PBE0 run on GeSi5N8 (Pm), -3.6% biaxial strain in the (100) plane, other dimensions held finished: calculated E_g (direct) = 7.054 eV
LDA run on Al4Se3S (P3m1), -3% isotropic strain within the (0001) plane finished: calculated E_g (direct) = 2.331 eV
PBEsol run on Ga3InO6 (Cm) finished: calculated E_g (direct) = 1.805 eV; vs measured: In0.5Ga1.5O3 (alloy, monoclinic beta-Ga2O3 type (dominant), C2/m): band gap = 4.55 eV (film)
GW (G0W0 from PBEsol) run on WMoTe4 (P-6m2) finished: calculated E_g (direct) = 1.271 eV
r2SCAN run on Ba2ZrPbO6 (P4/mmm) finished: calculated E_g (direct) = 1.906 eV
GW (G0W0 from PBE) run on cubic perovskite YAlO3 (Pm-3m), under 7.5 GPa pressure finished: calculated E_g (direct) = 5.339 eV
HSE06 run on ScIn2GaN4 (P3m1), -1.2% isotropic strain within the (0001) plane finished: calculated E_g (direct) = 1.847 eV
PBE run on CsTlSn2Cl6 (P4/mmm) finished: calculated E_g (direct) = 0.653 eV
HSE06@PBE run on LaLuAl2O6 (I-42m), +3.6% uniaxial strain along [001] finished: calculated E_g (direct) = 5.291 eV
HSE06@PBE run on Al5P4As (I-4), -1% isotropic strain within the (001) plane finished: calculated E_g (direct) = 2.552 eV
PBEsol run on MgZn3O4 (P3m1), uniaxial [0001] strain of +1.5% finished: calculated E_g (direct) = 1.072 eV; vs measured: MgZn3O4 (alloy, P63mc): band gap = 3.83 eV (film, optical absorption)
optB88-vdW run on HfSn3O6 (P4/mmm), under 6 GPa pressure finished: calculated E_g (direct) = 1.964 eV
GW (G0W0 from PBEsol) run on In4Se3S (P3m1) finished: calculated E_g (direct) = 0.879 eV
GW (G0W0 from PBE) run on ZnO (F-43m) finished: calculated E_g (direct) = 1.883 eV; vs measured: band gap = 3.27 eV (zinc blende)
r2SCAN run on Tl2CO3 (C2/m), +3% isotropic strain within the (010) plane finished: calculated E_g (direct) = 2.828 eV
PBE+D3(BJ) run on diopside (CaMgSi2O6) (C2/c), uniaxial [010] strain of +0.75% finished: calculated E_g (direct) = 4.890 eV
HSE06@PBE run on Janus SnSSe, +1.6% biaxial (0001) strain at constant perpendicular cell length finished: calculated E_g (direct) = 1.664 eV
PBEsol run on In3Al2P5 (Imm2) finished: calculated E_g (direct) = 1.401 eV; vs measured: In3Al2P5 (alloy, P63mc): band gap = 2.23 eV (nanostructure, 300 K, photoluminescence)
HSE06@PBE run on SnGe3Si2N8 (Pm) finished: calculated E_g (direct) = 3.360 eV
PBEsol run on PbHgBr4, two-dimensional structure finished: calculated E_g (direct) = 2.300 eV
HSE06@PBE run on γ-Si3N4 (Fd-3m) finished: calculated E_g (direct) = 4.691 eV; vs measured: band gap = 5.05 eV
PBE+D3(BJ) run on In4SeS3 (P1), -1.5% isotropic strain within the (001) plane finished: calculated E_g (direct) = 1.296 eV
PBE run on cubic perovskite BaZrO3, uniaxial [111] strain of +0.5% finished: calculated E_g (direct) = 3.350 eV; vs measured: unstrained BaZrO3 (cubic perovskite, Pm-3m): smallest direct gap = 4.86 eV (UV-visible transmittance)
HSE06 run on BaSrTi2O6 (Cmmm), on the lattice of BaSrHf2O6 finished: calculated E_g (direct) = 2.861 eV; vs measured: BaSrTi2O6 (alloy, Pm-3m): smallest direct gap = 3.96 eV (film, optical transmittance)
HSE06 run on AlInN2 (P4/nmm), lattice parameters set to ScInN2 values finished: calculated E_g (direct) = 1.401 eV; vs measured: Al0.5In0.5N (alloy, wurtzite, P63mc): optical gap = 2.56 eV (film, sputtered on sapphire, degenerate n-type 10^20-10^21 cm-3, Burstein-Moss shifted)
HSEsol run on ScY2AlO6 (P-6m2), lattice parameters set to ScIn2AlO6 values finished: calculated E_g (direct) = 4.648 eV
r2SCAN run on Sn2SiGeO8 (Pmmm), uniaxial [100] strain of -0.5% finished: calculated E_g (direct) = 1.882 eV
HSE06 run on anti-bixbyite Be3P2 finished: calculated E_g (direct) = 1.483 eV
vdW-DF2 run on TiPI (P3m1), on the lattice of ZrPI finished: calculated E_g (direct) = 1.087 eV
PBEsol run on In2GaYN4 (P3m1) finished: calculated E_g (direct) = 0.430 eV
LDA+SOC run on SrSe2 (I4/mcm) finished: calculated E_g (direct) = 1.362 eV
PBE run on Li2TaAsO6 (R-3) finished: calculated E_g (direct) = 3.115 eV